Hf₁₂MgLi₃N₁₆ in Amm2, #38 by r2SCAN => transparency bandwidth above the lowest plasmon energy 0.21 eV, photon-energy span of the hyperbolic band 0.52 eV, C* 46, L* 54, a* 42, colour coordinate b* 17
AgI in F-43m by r2SCAN with the gap of HSE06, with independent particles => film k at 193 nm 1.23, n (film, λ = 193 nm) 2.71
Sc₂SeS₂ in Immm, #71 by r2SCAN => density 3.39 g/cm3, formation energy ΔEcp relative to the most competing phases 13 meV per atom, E_coh per atom 5.41 eV atom⁻¹
Cu₆BaO₄ in Pbcn, #60, temperature: 300 by Boltzmann equation in PET-MAD, on a structure that the potential relaxed and DFT didn't => fractional contribution of the wave-like channel to κph at T = 300 K from the BTE using a machine-learning potential (MLP) 34.48 %, four-phonon scattering fraction for heat-carrying phonons at 300 K (BTE, MLIP) 13.6 %, thermal-conductivity-weighted median phonon mean free path at 300 K from the BTE with a machine-learning interatomic potential 6.7 nm, a-axis lattice thermal conductivity at 300 K (BTE, machine-learned potential) 0.91 W/m-K, κph,b (300 K, MLIP + BTE) 0.91 W/m-K, c-axis lattice thermal conductivity at 300 K from the Boltzmann transport equation with a machine-learned potential 1.23 W/m-K
Pd₃NiSi₄ in P2₁/m, #11, (102̄) surface plane, no spin by r2SCAN => γ_surf 1.48 J/m^2
In₁₁AuRb₈ in R3̄c, #167 by DD-r2SCANH with r2SCAN's spin-orbit coupling => calculated E_gap 1.09 eV
Ni11GaGe6O24 in P-3m1, double counting: following, bands: r2scan, kelvin: 600, wavelength: 5000 by r2SCAN+DMFT at 600 K with no U on the anions, paramagnetic, from the conductivity under 0.5 eV => ħω_p (DMFT, σ(ω) integrated from 0 to 0.5 eV) 1.75 eV
NiK₂F₅ in Pnma, #62 by r2SCAN+U => volume per atom 14.1 Å^3/atom
BiNa₃ in Fm3̄m, #225 by r2SCAN+rVV10 => volume per atom 26.8 Å^3/atom
Na3Zr4Se7 in R3, (3-2-12) surface by r2SCAN => γ_surf 0.36 J/m^2
Cs2WO2F4 in C2/c, temperature: 300 by Boltzmann equation in r2SCAN => mean relative spectral width of the phonon modes at 300 K from Boltzmann transport theory at the r²SCAN level 9.50 %
Li4Al3Ge3Nb5O25 in P1 by r2SCAN => volume per atom 11.3 Å^3/atom
ordered Sc₀.₅Al₀.₅N in P3m1, #156 by r2SCAN => volume per atom 11.3 Å^3/atom
Se₅S in P2/c, #13, temperature: 600, bands: hse06, carriers: electrons, doping: 19 by strained cells' stresses (r2SCAN+rVV10) => longitudinal modulus CL as entered in AMSET 30 GPa
PbTl₆Br₈ in R3̄, #148 by r2SCAN+rVV10 => volume per atom 35.1 Å^3/atom
Sn2TeBr2 in R-3m by r2SCAN+rVV10 => shear modulus μ 11 GPa, Young's modulus E 29 GPa
ordered ScTe₀.₈Se₀.₂ in I4/mmm, #139, spin-orbit: if heavy by derived from Eliashberg theory (on r2SCAN's linear response, with PBEsol's spin-orbit correction) => Bc(0 K) 22 mT
Mn₂CoKO₆ in C2/m, #12 by r2SCAN+U => calculated direct band gap 2.69 eV
Sc₄SbTe₃ in Pm3̄m, #221 by r2SCAN, from the optical spectrum => plasma frequency ωp of the free electrons 4.50 eV
Ga₃Zn in Pm3̄m, #221 by r2SCAN => density 6.75 g/cm3, formation energy ΔEcp relative to the most competing phases 129 meV per atom, E_coh per atom 2.37 eV atom⁻¹, density of states at the Fermi energy 0.30 per eV per atom
Li₄Ge₉O₂₀ in I4₁/a, #88 by r2SCAN+U => calculated E_gap 4.08 eV
ordered Mg₀.₅Zn₀.₅O in P6₃/mmc, #194 by TASK => calculated E_gap 3.14 eV; vs lab value: Mg0.5Zn0.5O (alloy, P63mc): band gap = 4.5 eV (film)
Ti₄CaN₅ in R3̄m, #166 by r2SCAN => shear modulus μ 180 GPa, Young's modulus E 434 GPa
BeSiN2 in P-4m2 by r2SCAN => ΔHf -1.39 eV atom⁻¹